formula; symmetry; system; theory; remark; top optical phonon [cm-1]; measured
Sr2Mn2OTe2F2; I4/mmm; -; CHGNet 0.3.0 (machine-learned potential); without LO-TO splitting; 302; -
Mg3Sc2Os; P4/mmm; -; MACE-MPA-0 (machine-learned potential); without LO-TO splitting; 265; -
SrAu2GaSn; Imm2; -; HSE06; without LO-TO splitting; 208; -
H2HgNCl; Pmma; under uniaxial strain of +1% in the [010] direction; HSE06+D3; without LO-TO splitting; 3402; -
YCoAl5; P4/mmm; -; MACE-MPA-0 (machine-learned potential); without LO-TO splitting; 368; -
RbK2TlCl4; P2/m; -; vdW-DF-cx; without LO-TO splitting; 147; -
Y2Au2Ga; Cmmm; -; LDA; without LO-TO splitting; 203; -
Cu2PbO2; C2/c; -; PET-MAD-S 1.6 (machine-learned potential); without LO-TO splitting; 592; -
RaAuSF; P4/nmm; -; LDA; without LO-TO splitting; 280; -
SiC (carborundum); Amm2; -; PBEsol; without LO-TO splitting; 762; SiC (3-layer polytype, F-43m): highest zone-centre phonon 795 cm⁻¹ (Raman)
HfV2Al4; I4/mmm; -; PBEsol; without LO-TO splitting; 415; -
Ag2ZrTeO6; R3; -; HSE06; without LO-TO splitting; 695; -
InP (indium monophosphide); -; -; PET-OMAD-S (machine-learned potential); without LO-TO splitting; 295; highest zone-centre phonon 304 cm⁻¹ (at room temperature, by Raman scattering, on a single crystal)
Sr3Cr2O6; I4/mmm; -; r2SCAN; without LO-TO splitting; 684; -
MnCuGa; P6_3/mmc; -; r2SCAN; without LO-TO splitting; 275; -
Ga3BP3Sb; Amm2; -; PET-OMat-S (machine-learned potential); without LO-TO splitting; 597; -
PdPtH6; R-3; -1.6% biaxial strain in the (10-10) plane; PBEsol; without LO-TO splitting; 1978; -
CaYIr2Ga; Imm2; +4.5% shear strain between [001] and [100]; PET-MAD-S 1.6 (machine-learned potential); without LO-TO splitting; 233; -
Mn2Sn; P4/nmm; -; r2SCAN; "doubtful; without LO-TO splitting"; 219; -
TiPt4Al3; I4/mmm; on the lattice of TiRu4Al3; HSE06; without LO-TO splitting; 391; -
Z-phase TaCrN; -; -0.5% isotropic strain within the (100) plane; r2SCAN; without LO-TO splitting; 593; -
HfPb2GeO8; Cmm2; -; PBEsol; without LO-TO splitting; 738; -
GeSi7; Cm; -1.6% biaxial strain in the (001) plane; HSE06; without LO-TO splitting; 533; -
Zr2TiS3H3I3; Cm; in the unit cell of Zr2TiS3H3Br3; HSE06+D3(BJ); without LO-TO splitting; 1384; -
Ga5PBi2Sb2; R3m; -; PET-OMAD-S (machine-learned potential); without LO-TO splitting; 331; -
Cd5S2Se3; R3m; -0.5% biaxial strain in the (0001) plane; PET-OMat-S (machine-learned potential); without LO-TO splitting; 274; -
Zr2ZnIn; Cmmm; -; PET-OMAD-S (machine-learned potential); without LO-TO splitting; 239; -
Ge5Si2C; Cmm2; P = 16 GPa; r2SCAN; without LO-TO splitting; 704; -
ICl3; P-1; at 2 GPa; r²SCAN+D3(BJ); without LO-TO splitting; 350; -
ordered Cd0.75Hg0.25Se0.5S0.25Te0.25; Cm; -; Stillinger-Weber (force field); without LO-TO splitting; 347; -
Au2Cu; I4/mmm; -; BEEF-vdW; without LO-TO splitting; 173; -
ordered Sn0.5Ge0.2Si0.3; R3m; P = 2 GPa; PET-MAD-S 1.6 (machine-learned potential); without LO-TO splitting; 400; -